How well do first-principles methods describe 2H-MoTe2?

Volume
- lab: 24.96 Å³/atom (diffraction)
- calculated, r²SCAN+rVV10+SOC: 25.68 Å³/atom
- calculated, r²SCANh: 26.73 Å³/atom
- calculated, BEEF-vdW: 26.89 Å³/atom
- calculated, optB86b-vdW: 25.33 Å³/atom
- calculated, vdW-DF2: 30.44 Å³/atom
- calculated, r²SCAN+D4: 25.88 Å³/atom
- calculated, the RPA on the volume (on r²SCAN's orbitals): 25.68 Å³/atom
- calculated, LDA: 24.07 Å³/atom
- calculated, r²SCAN+rVV10: 25.68 Å³/atom
- calculated, rev-vdW-DF2: 25.37 Å³/atom
- calculated, PBE: 28 Å³/atom
- calculated, vdW-DF-cx: 25.14 Å³/atom
- calculated, vdW-DF3-opt2: 25.18 Å³/atom
- calculated, r2SCAN: 27.01 Å³/atom

Direct gap
- lab: 1.06 eV (smallest direct gap, spectroscopic ellipsometry)
- calculated, vdW-DF2: 0.75 eV
- calculated, GW (G0W0@r²SCAN): 1.28 eV
- calculated, LDA: 1.01 eV
- calculated, rVV10: 0.93 eV
- calculated, PBEsol: 1.01 eV
- calculated, GW (G0W0@PBE): 1.30 eV
- calculated, GW (G0W0@LDA): 1.25 eV
- calculated, rSCAN: 1.07 eV
- calculated, GW (G0W0@PBEsol): 1.27 eV
- calculated, vdW-DF-cx: 1.00 eV
- calculated, PBE: 1.01 eV
- calculated, r2SCAN: 1.08 eV
- calculated, MS2: 1.00 eV
- calculated, HSEsol: 1.41 eV

C33
- lab: 54 GPa (Raman interlayer breathing mode frequencies)
- calculated, LDA: 58.5 GPa
- calculated, r²SCAN+rVV10: 43.5 GPa
- calculated, rev-vdW-DF2: 46.79 GPa

Static dielectric constant
- lab: 22.3 (2H, in the basal plane, infrared reflectivity)
- calculated, r2SCAN: 15.5
- calculated, r²SCAN and r²SCAN+rVV10: 16.6

Electronic dielectric constant
- lab: 8.4 (2H, along c, 77 K, derived from reflectance at 1.6 um, liquid-nitrogen temperature)
- calculated, r2SCAN: 15.45
- calculated, an independent-particle absorption spectrum (r²SCAN, shifted to HSE06's gap), by independent particles: 15.66
- calculated, r²SCAN with independent particles and HSE06's gap: 15.4
- calculated, HSE06: 14.9
- calculated, r²SCAN and r²SCAN+rVV10: 15.5
- calculated, HSE06, on the structure from r²SCAN+D4: 14.71
- calculated, r²SCAN+rVV10 and r²SCAN: 15.46
- calculated, an independent-particle absorption spectrum (r²SCAN+D4, shifted to HSE06's gap), by independent particles: 14.84
- calculated, HSE06, on the structure from r²SCAN+rVV10: 14.86
- calculated, r²SCAN+rVV10 shifted to the HSE06 gap: 15

Bulk modulus
- lab: 39.4 GPa (by x-ray diffraction under pressure, on a powder)
- lab: 39.41 GPa (powder, synchrotron X-ray diffraction in a diamond anvil cell)
- calculated, r²SCAN+D4: 37 GPa
- calculated, rev-vdW-DF2: 40.17 GPa
- calculated, LDA: 47.1 GPa
- calculated, r2SCAN: 27 GPa
- calculated, r²SCAN+rVV10: 40 GPa